Simulation summary

Task: estimate the G0W0 from HSE06 with spin-orbit coupling result for zincochromite (ZnCr2O4) (cell and ions relaxed in r2SCAN+U).
Answer: calculated VBM–CBM gap 5.2 eV

Task: estimate the revTPSS result for Ba2GaSe4 (space group P21/c).
Answer: calculated VBM–CBM gap 1.2 eV
As measured, Ba2GaSe4 (P21/c) has a band gap of 1.63 eV (UV/vis/NIR diffuse reflectance).

Task: estimate the B3LYP result for rocksalt GdAs.
Answer: calculated VBM–CBM gap 0.2 eV

Task: estimate the r2SCANh result for Ba4Ru3O10 (space group Cmce).
Answer: calculated VBM–CBM gap 1.3 eV

Task: estimate the G0W0 from r2SCAN result for NaInSe2 (space group R-3m) (structure relaxed at the r²SCAN level).
Answer: calculated VBM–CBM gap 2.3 eV

Task: estimate the r2SCAN+rVV10 result for BaHgSe2 (space group Pmc21).
Answer: calculated VBM–CBM gap 1.2 eV
Experiment gives it a band gap of 1.56 eV (optical diffuse reflectance spectroscopy).

Task: estimate the B3LYP result for rhombohedral LiNbO3 (space group R3c).
Answer: calculated VBM–CBM gap 5.3 eV
In the lab, it shows a band gap of 4.2 eV (trigonal, single crystal).

Q: What does r2SCANh give for Cd4As2I3 (space group Pa-3)?
A: The calculated VBM–CBM gap is 2.3 eV.

Q: What does MS2 give for scacchite (MnCl2) (space group R-3m)?
A: The calculated VBM–CBM gap is 3.1 eV.

Q: What does PBE0 give for KY(TeO3)2 (space group Pnma)?
A: The calculated VBM–CBM gap is 5.2 eV.

Q: What does PBEsol with its own U and V give for Zn2MoO4(SeO3) (space group P21) (on the r2SCAN structure)?
A: The calculated VBM–CBM gap is 4.2 eV.

Task: estimate the HSE06 with spin-orbit coupling result for cubic SrF2 (space group Fm-3m) (on the r2SCAN structure).
Answer: calculated VBM–CBM gap 9.0 eV

Task: estimate the HSEsol result for demicheleite-(I) (BiSI) (space group Pnma).
Answer: calculated VBM–CBM gap 2.5 eV
Experiment gives it a band gap of 1.56 eV (experimental value quoted from Springer Materials).

Q: What does PBE0 give for Na2ZnSn2S6 (space group Fdd2) (after r2SCAN+rVV10 structural relaxation)?
A: The calculated VBM–CBM gap is 3.5 eV.
As measured, it has a band gap of 2.71 eV (orthorhombic).

Q: What does r2SCANh give for LaRhO3 (space group Pnma) (structure relaxed at the r²SCAN level)?
A: The calculated VBM–CBM gap is 1.7 eV.
Measurements on it find a band gap of 1.6 eV (perovskite, approximate value).

Task: estimate the an optimally tuned hybrid with spin-orbit coupling result for Ga2Sn2S5 (space group Pna21) (on the r2SCAN structure).
Answer: calculated VBM–CBM gap 2.5 eV
Experiment gives Ga2Sn2S5 (orthorhombic) a band gap of 2.02 eV.